Computed values

## AlCsGeO4 [Imm2, No. 44]
r2SCAN meta-GGA results
mean atoms-in-molecules (AIM) basin volume for Cs: 36.2 Å³
mean atoms-in-molecules (AIM) basin volume for Al: 3.6 Å³
mean atoms-in-molecules (AIM) basin volume for Ge: 7.7 Å³
mean atoms-in-molecules (AIM) basin volume for O: 18.1 Å³

## Mg7In12Sn [R-3]
r2SCAN meta-GGA results
ΔE_f: -0.06 eV/atom

## USrBr6 [C2/c, No. 15]
r2SCAN+rVV10 results
mean atoms-in-molecules (AIM) basin volume for Sr: 19.6 Å³
mean atoms-in-molecules (AIM) basin volume for U: 20.0 Å³
mean atoms-in-molecules (AIM) basin volume for Br: 42.1 Å³

## EuB2H8 [Pbcn, No. 60]
HSE06 hybrid DFT results
calculated smallest direct gap: 3.72 eV

## Ag3Pt5 [C2/m, No. 12]
r2SCAN meta-GGA results
interband ε_2 at 3 eV: 10
interband ε_2 at 5 eV: 5.0

## C9H10NO9Sm [P-1]
r2SCAN+rVV10 results
elastic tensor component C11: 23.7 GPa
elastic tensor component C12: 14.9 GPa
elastic tensor component C13: 11.2 GPa
elastic tensor component C22: 30.0 GPa
elastic tensor component C23: 11.7 GPa
elastic tensor component C33: 68.6 GPa

## Ir2Zr2Mg [Immm, No. 71], 193Ir Mössbauer resonance
r2SCAN meta-GGA results
δ_IS (Ir, rel. to Ir metal): 1.64 mm/s

## GaRuCrHf [F-43m, No. 216]
r2SCAN meta-GGA results
density of states at the Fermi energy including spin-orbit interaction: 0.02 per eV per atom

## GaPtMg [P-62m, No. 189]
r2SCAN meta-GGA results
remark: metallic, and in good metals electrons carry most of the heat
Pugh ratio (K/G): 4.26
longitudinal sound velocity v_L: 3.96 km s⁻¹
transverse elastic wave velocity v_t: 1.67 km s⁻¹
Debye sound velocity v_D: 1.89 km s⁻¹
θ_Debye: 220 K
glass limit of κ_lat: 0.62 W/m-K

## PtU [Cmcm, No. 63]
r2SCAN meta-GGA results
G-modulus: 30.6 GPa
Young's modulus (Y): 84.4 GPa
transverse contraction ratio: 0.38
density: 15.7 g/cm^3
incompressibility K: 116 GPa
universal anisotropic index: 0.36

## FeNi3Se4 [P-43m, No. 215]
r2SCAN meta-GGA results
interband ε_2 at 0.5 eV: 33
interband ε_2 at 0.75 eV: 20
interband ε_2 at 1 eV: 14
interband ε_2 at 1.25 eV: 8.0
interband ε_2 at 1.5 eV: 14
interband ε_2 at 2 eV: 8.0

## wurtz-stannite SnCdLi2S4
r2SCAN meta-GGA results
Pugh ratio (K/G): 2.42
longitudinal sound velocity v_L: 4.25 km s⁻¹
transverse elastic wave velocity v_t: 2.19 km s⁻¹
Debye sound velocity v_D: 2.46 km s⁻¹
θ_Debye: 258 K
glass limit of κ_lat: 0.60 W/m-K

## BaCuCmSe3 [Cmcm, No. 63]
HSE06 hybrid DFT results
calculated VBM–CBM gap: 1.84 eV

## Cr4OF11 [C2, No. 5]
r2SCAN+U results
mean atomic volume: 11.4 Å³/atom

## Sc7Pd2TeSe [Imm2]
r2SCAN meta-GGA results
real part of the dielectric function at 633 nm: -1.1
dielectric loss factor ε″ at 633 nm wavelength: 11

## Sc5IrPt4 [P4/mmm]
r2SCAN meta-GGA results
on-site magnetic moment m_Ir: 0.15 μB

## YAg2Sn [Pmmn]
r2SCAN meta-GGA results
Bader partial charge averaged over Y sites: 1.67 e
Bader partial charge averaged over Ag sites: -0.53 e
Bader partial charge averaged over Sn sites: -0.62 e

## RhPS4 [P-1, No. 2]
r2SCAN+rVV10 results
elastic tensor component C11: 148 GPa
elastic tensor component C12: 9.2 GPa
elastic tensor component C13: 8.5 GPa
elastic tensor component C22: 26.4 GPa
elastic tensor component C23: 9.6 GPa
elastic tensor component C33: 26.2 GPa

## Cs5P2Br2 [Cmce, No. 64]
r2SCAN+rVV10 results
on-site magnetic moment m_P: 0.14 μB

## WUCd2O8 [Cmmm, No. 65]
r2SCAN meta-GGA results
formation energy relative to the convex hull: 64 meV/atom
cohesive energy (E_coh): 5.49 eV/atom
density: 7.94 g/cm^3
heat of formation with spin-orbit effects included: -2.315 eV/atom

## Ga5Rh3Ca2 [Ibam, No. 72]
r2SCAN meta-GGA results
electronic DOS at the Fermi energy: 0.53 per eV per atom

## Sr4NiRuO8 [Cmmm]
r2SCAN+U results
elastic tensor component C11: 223 GPa
elastic tensor component C12: 73.8 GPa
elastic tensor component C13: 85.2 GPa
elastic tensor component C22: 234 GPa
elastic tensor component C23: 71.2 GPa
elastic tensor component C33: 222 GPa

## Pt3Al [Pm-3m]
r2SCAN meta-GGA results
Pt 5d partial density of states at the Fermi level per eV per Pt atom: 0.76
Al 3p partial density of states at the Fermi level per eV per Al atom: 0.14

## RuRb4O4 [I4/m, No. 87]
r2SCAN meta-GGA results
shortest Ru–O bond length: 1.90 Å
shortest Rb–O bond length: 2.69 Å

## CaMgGa4 [Immm]
r2SCAN meta-GGA results
ΔE_f: -0.36 eV/atom

## defect stannite Ga2ZnSe4
r2SCAN meta-GGA results
G-modulus: 27.6 GPa
Young's modulus (Y): 69.1 GPa
transverse contraction ratio: 0.25
density: 5.14 g/cm^3
incompressibility K: 46.0 GPa
universal anisotropic index: 1.0
experiment: bulk modulus 47 GPa (defect stannite, powder, 300 K, high-pressure X-ray diffraction); Ga2ZnSe4 (phase not stated): density 5.13 g/cm³ (pycnometry)

## TlTa3O12Se2 [P-3m1, No. 164]
r2SCAN meta-GGA results
electric field gradient (EFG) V_zz at thallium nuclei: 4.29 ×10²¹ V/m²
Tl quadrupolar asymmetry parameter η_Q: 0.00
electric field gradient (EFG) V_zz at selenium nuclei: -33.7 ×10²¹ V/m²
Se quadrupolar asymmetry parameter η_Q: 0.00

## TlK3Rb2F6 [C2/m, No. 12]
HSE06 hybrid DFT results
calculated VBM–CBM gap: 5.30 eV

## MoTa3Se2S6 [Imm2, No. 44]
r2SCAN+rVV10 results
ΔE_f: -1.10 eV/atom

## Au2Nb4Ta3 [C2/m, No. 12]
r2SCAN meta-GGA results
interband ε_2 at 0.5 eV: 137
interband ε_2 at 0.75 eV: 85
interband ε_2 at 1 eV: 54
interband ε_2 at 1.25 eV: 38
interband ε_2 at 1.5 eV: 31
interband ε_2 at 2 eV: 24

## AuPdY2 [P4/mmm, No. 123]
r2SCAN meta-GGA results
ΔE_f: -0.90 eV/atom

## natrochalcite Cu2NaH3S2O10
r2SCAN+U results
formation energy relative to the convex hull: 0.0 meV/atom
density: 3.52 g/cm^3
experiment: density 3.48 g/cm³ (natrochalcite)